First-principles data

Calculations on Au2SnH8 (P-1) (under uniaxial strain of +1.6% in the [100] direction) with r2SCAN+D3(BJ) yield a unit-cell parameter a of 4.662 Å, a cell parameter along the b axis of 4.993 Å, a c-axis lattice parameter of 6.084 Å, a ρ_calc of 6.987 g cm⁻³, a nearest-neighbor distance averaged over all atoms of 1.733 Å and a minimum first-shell distance around Au of 1.699 Å.
With Stillinger-Weber (force field), we obtain for Hg2Cd3SSe4 (R3m) a mean atomic volume of 27.3 Å³/atom.
With DFT-r2SCAN, we obtain for Al2Na2As3 (P2_1/c) a calculated smallest valence-to-conduction band gap at the same k-point of 1.531 eV.
Calculations on AlGa2BN4 (Pm) with MACE-MPA-0 (machine-learned potential) yield an E_form of -0.72 eV/atom.
Calculations on SnAl2Fe3 (P-3m1) with DFT-HSE06 yield a calculated band gap E_g of 0.00 eV.
Calculations on Ta3AgAu2Zn6 (Cmmm) with PET-OMat-S (machine-learned potential) yield a compression modulus of 128 GPa.
With MEAM (force field), we obtain for CoPt7 (I4/mmm) (remark: not the ground state) a compression modulus of 269 GPa.
With GW (G0W0@HSE06), we obtain for monoclinic Ag2CO3 (under uniaxial strain of -1% in the [001] direction) a calculated band gap E_g of 2.81 eV. When Ag2CO3 (P21/m) is measured, the optical gap is 2.36 eV (from a Tauc plot for an indirect gap, at an unstated temperature, by diffuse reflectance, on a powder).
With DFT-r2SCAN, we obtain for PbHgAg2S2Te2 (Aem2) a ρ_calc of 6.568 g cm⁻³, a nearest-neighbor distance averaged over all atoms of 2.606 Å, a unit-cell parameter a of 8.705 Å, a cell parameter along the b axis of 8.901 Å, a c-axis lattice parameter of 12.31 Å and an average Pb-site bond length (4 nearest neighbors) of 2.747 Å.
Calculations on Y2O2Te (I4/mmm) with vdW-DF-cx yield a CBM effective mass of 2.00 m_e.
With PET-OMAD-S+D3(BJ) (machine-learned potential), we obtain for AlTlCs2Cl6 (Fm-3m) a v_L (polycrystal) of 3.113 km s⁻¹, a polycrystalline transverse sound velocity of 1.535 km s⁻¹ and a θ_D from elastic constants of 167.2 K.
With DFT-HSE06, we obtain for SnPb4Se2Te3 (I4mm) a unit-cell parameter a of 4.492 Å, a c-axis lattice parameter of 32.05 Å, a ρ_calc of 7.642 g cm⁻³ and a nearest-neighbor distance averaged over all atoms of 3.028 Å.
With r2SCAN+rVV10, we obtain for Ni2AgAl4 (R-3m) an E_form of -0.23 eV/atom.
Calculations on SnIn3Pd12 (P4/mmm) with DFT-HSE06 yield a density of states within about 0.4 eV of the Fermi energy of 0.481 states/eV per atom.
With revTPSS, we obtain for MnNb2Zr (P4/mmm) (under uniaxial strain of +4.5% in the [110] direction) a density of states within about 0.2 eV of the Fermi energy of 0.938 states/eV per atom and a ⟨v_F⟩ of 3.610 10⁵ m/s.
With MS-PBEl, we obtain for AlB2-type MnB2 (remark: not the ground state) a density of states within about 0.2 eV of the Fermi energy of 0.301 states/eV per atom, a ⟨v_F⟩ of 5.039 10⁵ m/s, a degree of spin polarisation around E_F of 8.19 % and a largest single-site spin moment (m_max) of 1.963 μ_B. When it is measured, the ordered moment is 2.6 μB (powder, for Mn, neutron diffraction).
Calculations on Sn3Np (P4/mmm) with DFT-PBEsol yield a mean atomic volume of 23.8 Å³/atom. In the lab, Sn3Np (Pm-3m) shows a volume of 24.77 Å³/atom (diffraction).
With DFT-HSE06, we obtain for Cr7Ge (Pm-3) ((111) in-plane biaxial strain of -2%) a density of states within about 0.2 eV of the Fermi energy of 0.464 states/eV per atom, a ΔE vs. the undeformed cell of 9.414 meV atom⁻¹ and an average in-plane stress (σ_xx + σ_yy)/2 (tensile > 0) of -6.850 GPa.
Calculations on Nb6W (I4/mmm) with DFT-PBEsol yield a density of states within about 0.2 eV of the Fermi energy of 1.250 states/eV per atom.
Calculations on SnPb3Te4 (C2/m) ((001) in-plane biaxial strain of -0.5%) with DFT-r2SCAN yield a maximum first-shell Te–neighbour separation r_max of 3.276 Å and an ε_⊥ (normal to the (001) plane) of 0.327 %.
Calculations on HgZnSSe (R3m) (+1.5% biaxial strain in the (0001) plane) with DFT-PBEsol yield a calculated band gap E_g of 0.00 eV.
Calculations on titanite-type CaGe2O5 (C2/c) ((100) in-plane biaxial strain of -1.2%) with PBEsol+D3 yield a calculated smallest valence-to-conduction band gap at the same k-point of 2.851 eV.
With DFT (LDA), we obtain for InGa3Al3P7 (R3m) a directional harmonic mean hole mass ⟨1/m_h*⟩⁻¹ of 0.338 m_e.
With DFT-HSE06, we obtain for BeCuGaSe3 (Cc) (-0.5% biaxial strain in the (001) plane) a unit-cell parameter a of 6.647 Å, a cell parameter along the b axis of 11.52 Å, a c-axis lattice parameter of 6.687 Å, a ρ_calc of 5.212 g cm⁻³, a nearest-neighbor distance averaged over all atoms of 2.276 Å and a minimum first-shell distance around Be of 2.188 Å.
With HISS, we obtain for Au5Mo (P2/m) ((001) in-plane biaxial strain of -0.8%) a calculated band gap E_g of 0.00 eV.
With DFT-HSE06, we obtain for ScAgSe2 (P4_2/m) a ρ_calc of 3.844 g cm⁻³, a nearest-neighbor distance averaged over all atoms of 2.521 Å, a unit-cell parameter a of 6.262 Å, a c-axis lattice parameter of 6.848 Å and an average Sc-site bond length (4 nearest neighbors) of 2.589 Å. In experiments on ScAgSe2 (orthorhombic, AgErSe2 type, P212121), the density is 5.33 g/cm³ (X-ray density).
With r2SCAN+rVV10, we obtain for SnMo2ZrSe8 (P2/m) (under an applied pressure of 4 GPa) a unit-cell parameter a of 6.169 Å, a cell parameter along the b axis of 3.545 Å, a c-axis lattice parameter of 11.75 Å, a ρ_calc of 6.681 g cm⁻³ and a nearest-neighbor distance averaged over all atoms of 2.602 Å.
Calculations on C4H16B5NO11 (P1) (+1.5% biaxial strain in the (001) plane) with rVV10 (remark: doubtful: the cell isn't fully relaxed) yield a directional harmonic mean hole mass ⟨1/m_h*⟩⁻¹ of 8.674 m_e, a ΔE vs. the undeformed cell of 0.498 meV atom⁻¹ and an average in-plane stress (σ_xx + σ_yy)/2 (tensile > 0) of 0.538 GPa.
With DFT-r2SCAN, we obtain for Ru2SrGeAs (Fmm2) (Fmm2 site ordering) an E_form of -0.68 eV/atom.
With optB88-vdW, we obtain for Al6AuNiPt2 (P3m1) a calculated band gap E_g of 0.00 eV.
With DFT-r2SCAN, we obtain for Cd3Se2Te (P3m1) a calculated band gap E_g of 0.55 eV.
Calculations on Ru6Ga5Sn (Cmmm) with PET-OMat-S (machine-learned potential) yield a compression modulus of 191 GPa.